DFT results

Compound & Space group & Case & measured & Theory & Result \\
\hline
Sr₂H₃I & P3̄m1 & - & - & HSE06 & computed band gap 3.02 eV \\
MgAl₂Se₄ & R3̄m & - & - & HSE06+D3 & formation energy -1.10 eV/atom \\
Cs₂CuScCl₆ & I4/mmm & no spin & - & HSE06 & computed least direct gap 3.81 eV; density 3.54 g/cm³ \\
Y₂NiSb₄ & P4̄m2 & - & - & r2SCAN+rVV10 & volume 24.6 Å³/atom \\
Na₃Li₂LuSi₂O₈ & Pbcm & - & - & a learned potential, on a structure that the potential relaxed and DFT didn't & volume by a learned potential, on a structure that it relaxed and DFT didn't 11.36 Å³ per atom; formation energy by a learned potential, on a structure that it relaxed and DFT didn't -2.795 eV per atom; energy above rivals by a learned potential, on a structure that it relaxed and DFT didn't 103 meV per atom \\
alpha-strontium germanate & - & - & volume = 15.91 Å³/atom (293 K, diffraction) & r2SCAN & volume 16.0 Å³/atom \\
lead chloride & P4/nmm & no spin & PbCl2 (Pnma): density = 5.85 g/cm³ (specific gravity), cohesive energy = 797.8 kJ/mol (standard enthalpy of atomisation at 298 K) & r2SCAN+rVV10 & density 5.96 g/cm³; cohesive energy 3.31 eV/atom \\
Ga₃Al₄Si₃As₆ & R3m & - & - & r2SCAN & net magnetic moment 0.00 μB/atom \\
Si(CN2)2 & P-4 & - & - & r2SCAN+rVV10 & volume 17.0 Å³/atom \\
CsCoTi2O6 & C2/m & - & - & r2SCAN+rVV10 & volume 13.7 Å³/atom \\
CaPd₂Be₂ & I4/mmm & - & - & r2SCAN, from the optical spectrum & plasma energy of the free electrons 5.31 eV \\
Ba2AgAu & Amm2 & - & - & r2SCAN & volume 34.9 Å³/atom \\